Calculated properties

* CaSn2Sb2 (space group P-3m1): r²SCAN ρ × λ parallel to the c axis 52.77 10⁻¹⁶ Ω m²
* Pd2ZrSi2 (space group I4/mmm): LDA DOS near EF (about ±0.2 eV) 0.540 states/eV per atom
* Na3VSe4 (space group I-43m): PBE0 calculated smallest valence-to-conduction band gap at the same k-point 2.187 eV
* fluorite-type AuIn2: revPBE volume per atom 25.8 Å³/atom [observed: volume = 22.91 Å³/atom (diffraction)]
* graphite (C) (space group P63/mmc), at a pressure of 8 GPa: rev-vdW-DF2 cell length a 2.450 Å, c lattice constant 5.931 Å, ρ 2.587 g/cc, average nearest-neighbor distance ⟨dNN⟩ 1.415 Å, shortest C nearest-neighbour distance 1.415 Å, longest C bond length in the first coordination shell 1.415 Å [observed: C (graphite, P63/mmc) at ambient pressure: a = 2.46, c = 6.73 Å, density = 2.26 g/cm³ (298 K)]
* CdTl2Te4 (space group I-4): PBEsol shear modulus (VRH average) 12.57 GPa, polycrystalline Young's modulus (Hill) 32.19 GPa, C11 33.10 GPa, C12 18.37 GPa, C13 19.89 GPa, C33 37.89 GPa
* α-Li3Sb: PBEsol ρ 3.071 g/cc, average nearest-neighbor distance ⟨dNN⟩ 2.681 Å, cell length a 4.643 Å, c lattice constant 8.258 Å, avg. 1NN shell distance (Li site) 2.942 Å [observed: density = 2.96 g/cm³ (α, Na3As type, high-temperature modification), a = 4.71, c = 8.326 Å (α)]
* ScInN2 (space group P4/mmm), at a pressure of 3 GPa: GW (G₀W₀@LDA) calculated band gap 1.46 eV
* antifluorite Na2S, -1% equibiaxial strain in (001): PBEsol on HSE06 bands + spin-orbit coupling electron mobility (directional average, 300 K) 88.14 cm² V⁻¹ s⁻¹, mean electron mobility in the plane of strain at room temperature 87.59 cm² V⁻¹ s⁻¹, electron mobility perpendicular to the strained plane at room temperature 89.23 cm² V⁻¹ s⁻¹
* B2 CoAl (space group Pm-3m), (001)-plane biaxial strain: -1.5%, cell clamped out of plane: rVV10 (ρλ)_ab 18.07 10⁻¹⁶ Ω m², ρ × λ parallel to the c axis 15.02 10⁻¹⁶ Ω m², strain energy Es 7.102 meV/atom, mean in-plane stress σ∥ (positive = tensile) -6.637 GPa
* CaF2 (space group Fm-3m): PBEsol (remark: without LO-TO splitting) ω_max(Γ) 320 cm-1 [observed: highest zone-centre phonon = 320 cm⁻¹ (fluorite, Raman spectroscopy)]
* SrGaSiH (space group P3m1), on the lattice of BaGaSiH: PBEsol average nearest-neighbor distance ⟨dNN⟩ 2.140 Å, ⟨dNN⟩ (Sr site, 3-fold coordination) 2.506 Å